Computed values

formula & space group & system & method & remark & result & measured \\
\hline
silver chloride (AgCl) & P4$_2$/mnm, tetragonal & Cd-on-Ag substitution, 1/16 substitution & HSE06 & - & calculated widest gap near the Fermi level 2.425 eV; calculated gap between filled and empty levels 0.000 eV & undoped AgCl (phase not stated): band gap = 3.2 eV (50 K) \\
ordered Cs$_{0.4}$Li$_{0.6}$Br & C2/m, monoclinic & Te-on-Br substitution (4-fold site), 1/15 substitution & r²SCAN & - & calculated widest gap near the Fermi level 2.876 eV; calculated gap between filled and empty levels 0.940 eV & - \\
RbNbCl$_6$ & R$\bar{3}$m, rhombohedral & - & HSE06 & - & calculated widest gap near the Fermi level 3.264 eV; calculated gap between filled and empty levels 3.264 eV & - \\
KMgTlSiTe4 & I222 & - & AM05 & - & calculated widest gap near the Fermi level 1.556 eV; calculated gap between filled and empty levels 1.556 eV & - \\
Cd$_2$HgSeTe$_2$ & C2, monoclinic & - & PBEsol & - & calculated widest gap near the Fermi level 0.360 eV; calculated gap between filled and empty levels 0.360 eV & - \\
InAlN2 & P3m1 & - & evGW0@r2SCAN & - & calculated widest gap near the Fermi level 1.675 eV; calculated gap between filled and empty levels 1.675 eV & Al0.5In0.5N (alloy, wurtzite, P63mc): optical gap = 2.56 eV (film, sputtered on sapphire, degenerate n-type 10^20-10^21 cm-3, Burstein-Moss shifted) \\
Mg$_2$ZnO$_3$ & Ama2, orthorhombic & - & HSE06 & - & calculated widest gap near the Fermi level 3.660 eV; calculated gap between filled and empty levels 3.660 eV & - \\
Ba3CaSe4 & P4/mmm & neutral Ca vacancy, 32-atom cell & PBEsol & doubtful: the moment doesn't fit the electron count, so bands are partly filled on this k-mesh & calculated widest gap near the Fermi level 1.724 eV; calculated gap between filled and empty levels 0.000 eV & - \\
orthorhombic perovskite calcium titanate & - & Pb-on-Ti substitution, 1/8 substitution & r²SCAN & - & calculated widest gap near the Fermi level 2.921 eV; calculated gap between filled and empty levels 2.921 eV & undoped CaTiO3 (perovskite, Pnma): band gap = 3.49 eV (commercial sample) \\
MgCu2SnSe4 & I-42m & In substituting for Sn, 1 in 4 & HSE06 & - & calculated widest gap near the Fermi level 0.975 eV; calculated gap between filled and empty levels 0.000 eV & - \\
YScN2 & P2/m & - & RS-DDH & - & calculated widest gap near the Fermi level 0.754 eV; calculated gap between filled and empty levels 0.754 eV & - \\
Hf$_3$GeO$_8$ & P2/m, monoclinic & - & optB86b-vdW & - & calculated widest gap near the Fermi level 2.589 eV; calculated gap between filled and empty levels 2.589 eV & - \\
Rb2Mn3S4 & Ibam & - & PBEsol0 & not the ground state & calculated widest gap near the Fermi level 3.116 eV; calculated gap between filled and empty levels 3.116 eV; largest spin moment on one atom 4.477 μB & - \\
InGa$_6$P$_2$As$_5$ & Imm2, orthorhombic & neutral P antisite on the As site (site 1 of 5), simulation box of 28 atoms & PBEsol & - & calculated widest gap near the Fermi level 0.540 eV; calculated gap between filled and empty levels 0.540 eV & - \\
Ba2BiTaO6 & C2/m & Cr substituting for Bi, 1 in 4 & HISS & - & calculated widest gap near the Fermi level 3.324 eV; calculated gap between filled and empty levels 3.324 eV; net spin moment of the cell 3 μB; largest spin moment on one atom 2.626 μB & Ba2BiTaO6 (R-3): band gap = 3.2 eV (film, 40 nm, optical absorption) \\
4H-tin disulfide & - & Mo-on-Sn substitution, 1/8 substitution & HSE06 & doubtful & calculated widest gap near the Fermi level 0.804 eV & undoped SnS2 (4-layer polytype, P63mc): band gap = 2.22 eV (optical absorption) \\
Sc2ZnSnN4 & Pm & neutral Sn vacancy, 32-atom cell & PBE0 & doubtful & calculated widest gap near the Fermi level 1.506 eV; net spin moment of the cell 2 μB & - \\
Ba$_2$Cu$_3$VS$_6$ & C2/c, monoclinic & P-on-S substitution (4-fold site), 1/12 substitution & r²SCAN & - & calculated widest gap near the Fermi level 0.692 eV; calculated gap between filled and empty levels 0.000 eV & - \\
ordered Mg$_{0.25}$Zn$_{0.75}$O & Cmcm, orthorhombic & neutral Zn vacancy (site 1 of 2), simulation box of 32 atoms & LDA & - & calculated widest gap near the Fermi level 1.708 eV; calculated gap between filled and empty levels 0.000 eV & Mg0.25Zn0.75O (alloy, P63mc): band gap = 3.83 eV (film, optical absorption) \\
MgVO$_3$ & Cmcm, orthorhombic & Zn-on-vanadium substitution, 25% Zn doping & HSE06 & doubtful & calculated widest gap near the Fermi level 2.506 eV & - \\
CuSbS & Pnma & Bi substituting for Sb, 1 in 8 & ωB97X & doubtful & calculated widest gap near the Fermi level 4.939 eV; calculated gap between filled and empty levels 4.939 eV & - \\
InGa$_5$P$_2$As$_4$ & Pmm2, orthorhombic & neutral Ga antisite on the P site (site 2 of 2), simulation box of 24 atoms & HSE06 & doubtful: the moment doesn't fit the electron count, so bands are partly filled on this k-mesh & calculated widest gap near the Fermi level 0.698 eV; calculated gap between filled and empty levels 0.000 eV; net spin moment of the cell 1.25 μB; largest spin moment on one atom 0.233 μB & - \\
lutetium fluoride (LuF$_3$) & Pm$\bar{3}$m, cubic & - & HSE06 & - & calculated widest gap near the Fermi level 8.970 eV; calculated gap between filled and empty levels 8.970 eV & - \\
Na$_2$Al$_2$SSe$_3$ & C2, monoclinic & - & HSE06 & - & calculated widest gap near the Fermi level 3.915 eV; calculated gap between filled and empty levels 3.915 eV & - \\
Zn₄SSeTe₂ & R3m & I dopant on a Se site (I_Se) (site 2 of 2), 1 in 6 & r²SCAN & - & calculated widest gap near the Fermi level 0.878 eV; calculated gap between filled and empty levels 0.000 eV & - \\
MgPb$_4$S$_5$ & C2/m, monoclinic & Al-on-Pb substitution (site 1 of 2), 1/12 substitution & PBEsol & - & calculated widest gap near the Fermi level 0.573 eV; calculated gap between filled and empty levels 0.000 eV & - \\
Rb5RhSeO2 & P4/mmm & - & SCAN0 & - & calculated widest gap near the Fermi level 3.473 eV; calculated gap between filled and empty levels 3.473 eV; largest spin moment on one atom 1.504 μB & - \\
WMo3S4Te4 & Pmm2 & - & GW (G0W0@r2SCAN) & - & calculated widest gap near the Fermi level 1.086 eV; calculated gap between filled and empty levels 1.086 eV & - \\
InGa$_4$As$_2$Sb$_3$ & I$\bar{4}$m2, tetragonal & Te-on-Sb substitution (next to 4 Ga), 1/15 substitution & HSE06 & - & calculated widest gap near the Fermi level 0.293 eV; calculated gap between filled and empty levels 0.000 eV & - \\
In$_2$GaP$_3$ & Pmn2$_1$, orthorhombic & - & MS0 & - & calculated widest gap near the Fermi level 1.312 eV; calculated gap between filled and empty levels 1.312 eV & - \\
Na2BSO4F3 & P-1 & N substituting for O (site 2 of 4), 12.5% N & LDA & - & calculated widest gap near the Fermi level 4.181 eV; calculated gap between filled and empty levels 0.631 eV & - \\
BaPb$_2$I$_6$ & R$\bar{3}$m, rhombohedral & neutral I antisite on the Pb site, simulation box of 36 atoms & LDA & - & calculated widest gap near the Fermi level 0.383 eV; calculated gap between filled and empty levels 0.155 eV & - \\